Computed values

Crystal & Space group & Case & lab value & Functional & Remark & Volume [Å^3/atom] \\
\hline
BiSbSe3 & Cm & - & - & DFT (r2SCAN) & - & 31 \\
TlCuO2 & P63/mmc, hexagonal & - & - & DFT (r2SCAN) & - & 15 \\
α-MoB & - & +3% [001] uniaxial strain & unstrained MoB (I41/amd): volume = 10.23 Å³/atom (diffraction) & HSEsol & - & 10 \\
PtCo2CuRuAl5 & Cm, monoclinic & +3% [010] uniaxial strain & - & SevenNet-l3i5 (machine-learned potential) & - & 14 \\
K2NiF4-type Ca2SiO4 & - & at 4 GPa & Ca2SiO4 (P21/c) at ambient pressure: volume = 12.33 Å³/atom (diffraction) & rMS-RPBEl & - & 11 \\
Mn2Fe3Ni3 & R-3m & - & - & MEAM (force field) & - & 12 \\
CS2 & P42/mnm, tetragonal & at 1.5 GPa & - & rVV10 & - & 23 \\
CSe2 & Pnma, orthorhombic & - & - & DFT (LDA) & - & 25 \\
Si13C & Imm2 & at 5 GPa & - & MACE-MPA-0 (machine-learned potential) & - & 18 \\
Ca2SnPbAsP & P4mm, tetragonal & +1% equibiaxial strain in (001) & - & HISS & - & 28 \\
FeB4 & Pnnm, orthorhombic & -1.5% equibiaxial strain in (001) & unstrained FeB4 (Pnnm): volume = 7.28 Å³/atom (diffraction) & PET-OMat-S (machine-learned potential) & - & 7 \\
ordered In0.75Ga0.25S & P3m1, trigonal & - & - & r2SCAN+D3(BJ) & - & 25 \\
hexagonal close-packed Zr & - & - & volume = 23.28 Å³/atom (diffraction) & WC & - & 22 \\
Cs2K2Zn4Sb3P & Cm, monoclinic & +0.8% [001] uniaxial strain & - & SevenNet-0+D3(BJ) (machine-learned potential) & - & 31 \\
Ta7V & Pmmm, orthorhombic & -0.8% equibiaxial strain in (100) & - & PET-OMat-S (machine-learned potential) & - & 18 \\
TaAu3 & Pmmn, orthorhombic & - & - & hybrid DFT (HSE06) & - & 17 \\
InAs7O12 & P1, triclinic & - & - & rev-vdW-DF2 & - & 15 \\
GeSi10C5 & P3m1, trigonal & at 16 GPa & - & DFT-PBEsol & - & 11 \\
La3Mg4Lu & P4/mmm & +0.75% biaxial strain in the (001) plane & - & MACE-MPA-0 (machine-learned potential) & - & 30 \\
WGe2 & I4/mmm & +2.4% biaxial strain in the (110) plane & - & MACE-MPA-0 (machine-learned potential) & - & 16 \\
TaV2 & Cmmm, orthorhombic & - & TaV2 (Fd-3m): volume = 15.29 Å³/atom (diffraction) & DFT (r2SCAN) & - & 15 \\
ordered Sn0.75Ge0.25O2 & C222, orthorhombic & - & - & DFT-PBEsol & - & 13 \\
Sr4TiCoO8 & Cmmm, orthorhombic & at 8 GPa & - & DFT (r2SCAN) & doubtful: the cells may be in different spin or electronic states, so their differences needn't come from the stated change & 12 \\
AgPtCuAl5 & P4mm, tetragonal & -0.75% [001] uniaxial strain & - & EAM (force field) & doubtful: it relaxed to a cell whose proportions differ from the given one's by over 8% & 16 \\